Computed values

triclinic CuMnMo2O8 [P-1] by PBE+U → volume per atom 13.5 Å³ per atom
monoclinic TaNbO5 [P21/m], +1.5% [001]/[010] shear strain by DFT (PBEsol) → E_strain 0.199 meV/atom, shear stress 0.302 GPa
monoclinic B3Al5N8 [Pm] by DFT (PBE) → harmonic mean of the directional hole effective masses 0.939 mₑ
moissanite-6H (silicon carbide) by GFN1-xTB (tight binding) → ΔE (vs. P3m1 phase) -664.4 meV/atom
Na2PtH4 [I4/mmm], +3% biaxial strain in the (100) plane by PET-OMAD-S (machine-learned potential) → E_strain 3.584 meV/atom, avg. in-plane stress (+ = tension) 1.402 GPa
luzonite-type In0.25Ga0.75As by GFN1-xTB (tight binding) (remark: without LO-TO splitting) → highest Γ-point phonon frequency 229 cm⁻¹
TiSSe, atomically thin sheet, keeping the ZrSSe lattice by DFT (PBE) (remark: doubtful) → E_vac − E_CBM 5.32 eV
zinc-blende aluminum arsenide by DFT (PBE) → mean high-frequency relative permittivity 9.538; vs expt.: electronic permittivity 8.16 (sphalerite, extrapolated to high frequency)
rock-salt calcia by r2SCAN+D3(BJ) → Voigt–Reuss–Hill shear modulus 84.87 GPa, E_Hill 206.2 GPa, elastic stiffness constant C11 246.9 GPa, elastic stiffness constant C12 57.51 GPa, elastic stiffness constant C44 78.88 GPa; vs expt.: shear modulus 80.59 GPa (300 K), Young's modulus 200 GPa (ceramic), C11 219.4 GPa (Brillouin scattering), C12 59 GPa (NaCl type, single crystal, 298 K, adiabatic), C44 80.6 GPa (cubic)
CdSnO2 [P4mm], on the lattice of MgSnO2 by HSE06@PBE → computed energy band gap 1.00 eV
Y2Sc2AlInN6 [P2/m], -1.5% biaxial strain in the (001) plane by mBJ → computed energy band gap 1.53 eV
trigonal ordered Si0.5Ge0.5 [P3m1] by DFT (PBEsol) → unit-cell edge length a 3.930 Å, unit cell dimension c 9.624 Å, mass per unit volume 3.897 g/cm^3, average distance from each atom to its closest neighbor 2.390 Å
tetragonal Y2MgSnO6 [P4/mmm] by MACE-MPA-0 (machine-learned potential) → volume per atom 12.5 Å³ per atom
orthorhombic NbTi3O8 [Pmm2], +1.5% (100) biaxial strain by DFT (PBEsol) → density of electronic states g(E) within roughly 0.4 eV on either side of the Fermi level 0.486 states/eV per atom, E_strain 4.743 meV/atom, avg. in-plane stress (+ = tension) 2.918 GPa
orthorhombic ordered Cd0.8Hg0.2Se0.4Te0.6 [Imm2], -1% (100) biaxial strain by DFT (PBE) → volume per atom 33.8 Å³ per atom
half-Heusler titanium cobalt antimonide [F-43m], pressure: 4 GPa by GW (G0W0@PBE) → computed energy band gap 1.45 eV
tetragonal barium iron tantalate (Ba2FeTaO6) [P4/mmm] by PET-OMat-S (machine-learned potential) → bulk elastic modulus 142 GPa
rhombohedral LaSc2FeO6 [R32] by SevenNet-0 (machine-learned potential) (remark: without LO-TO splitting) → highest Γ-point phonon frequency 664 cm⁻¹
orthorhombic BeCd2HgSe4 [Pmm2] by DFT (LDA) → computed Eg (direct) 0.461 eV
trigonal ordered K0.5Li0.5S [P3m1] by DFT (PBE) → volume per atom 24.9 Å³ per atom
InScN2 [P3m1], +2% biaxial strain in the (0001) plane by DFT (PBEsol) → CBM effective mass 0.18 mₑ
γ-Ge3N4 [Fd-3m], +1% uniaxial strain along [110] by PBE+D3 → computed Eg (direct) 1.740 eV
tetragonal Sr2TiSnO6 [I4/m] by hybrid DFT (HSE06) → computed energy band gap 4.54 eV
Cd3ZnTe4 [Cm] by Stillinger-Weber (force field) → volume per atom 32.5 Å³ per atom
Y2InBN4 [Cm] by DFT (PBE) → computed energy band gap 0.24 eV
PtTe2, sheet by SevenNet-l3i5 (machine-learned potential) → mean in-plane stiffness (2D Young's modulus) 18.66 N/m
tetragonal Cu3Co [P4/mmm] by DFT (PBEsol) → volume per atom 11.2 Å³ per atom
trigonal TaW2Mo3C6 [P3m1] by MACE-MPA-0 (machine-learned potential) → Voigt–Reuss–Hill shear modulus 164.2 GPa, E_Hill 433.3 GPa, elastic stiffness constant C11 627.4 GPa, elastic stiffness constant C12 257.4 GPa, elastic stiffness constant C13 270.1 GPa, elastic stiffness constant C33 768.3 GPa
ordered W0.5Mo0.5S2, atomically thin sheet by GFN1-xTB (tight binding) → computed energy band gap 1.69 eV
CsRbCa2Cl6 [P4/mmm] by DFT (PBE) (remark: doubtful: it includes the strain energy of another functional's geometry) → ΔEf -2.29 eV atom⁻¹
hexagonal Cu12AlZnBi2 [P-6m2], uniaxial strain ε = -1.6% along [11-20] by BLYP → density of electronic states g(E) within roughly 0.4 eV on either side of the Fermi level 0.303 states/eV per atom
chromium(III) oxychloride (CrOCl), atomically thin sheet by MACE-MPA-0 (machine-learned potential) (remark: without LO-TO splitting) → highest Γ-point phonon frequency 504 cm⁻¹